AgCuZrMg [F4̄3m, No. 216]; DFT-PBEsol; enthalpy of formation: -0.1 eV per atom
ordered Cd₀.₇₅Zn₀.₂₅Se [I4̄2m, No. 121]; PET-OMAD-S (machine-learned potential); atomic volume: 27 Å³ per atom
Nb2W5 [R-3m], +0.5% biaxial strain in the (0001) plane; DFT (r2SCAN); lattice parameter along the a axis: 4.548 Å; lattice parameter c: 19.34 Å; ρ_calc: 15.89 g/cm³; average nearest-neighbour interatomic distance: 2.734 Å; minimum first-shell distance around Nb: 2.780 Å; distance from niobium to the furthest atom in its first coordination sphere: 2.809 Å
Al₂Pt₂LaMg [P3̄m1, No. 164]; hybrid DFT (HSE06); calculated energy gap: 0.0 eV
H₃OI [R3m, No. 160]; HSE06+D3; atomic volume: 17 Å³ per atom
InZnMoF₆ [P312, No. 149]; DFT-PBEsol; lowest zone-centre optic mode frequency (negative when imaginary): 57.83 cm-1
CdMgGe₂As₄ [I4̄, No. 82], at 1 GPa; hybrid DFT (HSE06); calculated energy gap: 1.1 eV
AgCaSeCl [R3̄m, No. 166], +3% equibiaxial strain in (0001); DFT (LDA); E_strain: 6.497 meV/atom; half-trace of the in-plane stress tensor (compression negative): 1.453 GPa
LiNbO3-type SnZnO₃ [R3c, No. 161], +2.25% axial strain along [0001] at fixed cross-section; DFT-PBEsol (remark: doubtful); mean electronic dielectric constant ε∞: 5.072; long-wavelength refractive index n∞ averaged over polarisation directions: 2.252
Ni₂TaHfGe₄ [P4mm, No. 99]; hybrid DFT (HSE06); atomic volume: 15 Å³ per atom
SnZn₂GeP₄ [I4̄, No. 82]; hybrid DFT (HSE06); calculated energy gap: 1.9 eV
InCuI₄ [I4̄, No. 82]; PET-OMat-S+D3(BJ) (machine-learned potential); lowest zone-centre optic mode frequency (negative when imaginary): 40.91 cm-1
4H-Ag, -2% equibiaxial strain in (0001); DFT (LDA); DOS within ~0.2 eV of EF: 0.265 states/eV per atom; Fermi-surface average of vF: 13.81 10⁵ m/s; half-trace of the in-plane stress tensor (compression negative): -4.811 GPa
Ca₄Cl₃FAt₄ [I4̄2m, No. 121]; r2SCAN+D3(BJ); lowest zone-centre optic mode frequency (negative when imaginary): -57.15 cm-1
Li3TaS4 [P-43m]; DFT (r2SCAN); atomic volume: 28 Å³ per atom
BiCsS₂ [R3̄m, No. 166]; DFT-PBEsol; conduction-band effective mass: 0.23 m_0
C49-TiSi₂, -1% equibiaxial strain in (100); HISS; DOS within ~0.2 eV of EF: 0.184 states/eV per atom; E_strain: 2.756 meV/atom; half-trace of the in-plane stress tensor (compression negative): -3.249 GPa
Co₂W [Fd3̄m, No. 227]; MS0; calculated energy gap: 0.0 eV
GaSc₃ [I4/mmm, No. 139]; hybrid DFT (HSE06); DOS within ~0.2 eV of EF: 0.373 states/eV per atom; Fermi-surface average of vF: 3.291 10⁵ m/s
Al₂Ni₅La [I4/mmm, No. 139]; PET-OMat-S (machine-learned potential); elastic stiffness coefficient c44: 35.75 GPa; Poisson's ratio (Voigt–Reuss–Hill average): 0.351; longitudinal acoustic velocity (polycrystalline average): 4.809 km s⁻¹; vt (polycrystal): 2.305 km s⁻¹; θD from the mean sound velocity: 321.3 K
AlSc₂N₃ [Immm, No. 71], at 2.5 GPa; DFT-PBEsol; distance from nitrogen to the furthest atom in its first coordination sphere: 2.226 Å; volume strain εV: -1.096 %
Sn₂O₃ [C2/m, No. 12], -2% equibiaxial strain in (001); HSE06+D3(BJ); calculated smallest valence-to-conduction band gap at the same k-point: 2.300 eV; E_strain: 5.637 meV/atom; half-trace of the in-plane stress tensor (compression negative): -3.112 GPa
tetragonal NbLaO₄, (001) plane strained biaxially by +1.6%, remaining dimensions unchanged; HISS; calculated energy gap: 6.7 eV; vs experiment: NbLaO4 (C2/c): optical gap 4.35 eV (from a fit that allows for excitons, at an unstated temperature, by diffuse reflectance, on a powder)
Ga₂Cu₄Pt₅Ni [C2/m, No. 12], at 8 GPa; DFT (r2SCAN); atomic volume: 13 Å³ per atom
NiV₅ [Cmmm, No. 65], at 6 GPa; hybrid DFT (HSE06); calculated energy gap: 0.0 eV
Zn₂Hg₂CdSe₅ [R3m, No. 160], +2.4% equibiaxial strain in (0001); DFT-PBEsol; E_strain: 8.209 meV/atom; half-trace of the in-plane stress tensor (compression negative): 2.073 GPa
Zn₂ScSbS₃O₃ [P1, No. 1]; DFT-PBEsol (remark: doubtful); low-frequency dielectric constant: 20
ZnW₂S₄ [Fd3̄m, No. 227]; DFT (r2SCAN) (remark: without LO-TO splitting); highest Γ-point phonon frequency: 442 cm-1
Si6C3SnGe2 [Fmm2]; PET-MAD-S 1.6 (machine-learned potential); atomic volume: 17 Å³ per atom
ordered Mg₀.₇₅Hg₀.₂₅Te [P4̄3m, No. 215]; DFT (r2SCAN); atomic volume: 34 Å³ per atom
CSe₂ [Pa3̄, No. 205]; MACE-MPA-0+D3(BJ) (machine-learned potential); atomic volume: 29 Å³ per atom
Sn₂Rh [Fm3̄m, No. 225]; WC; atomic volume: 21 Å³ per atom; vs experiment: Sn2Rh (I4/mcm): volume 19.25 Å³/atom (diffraction)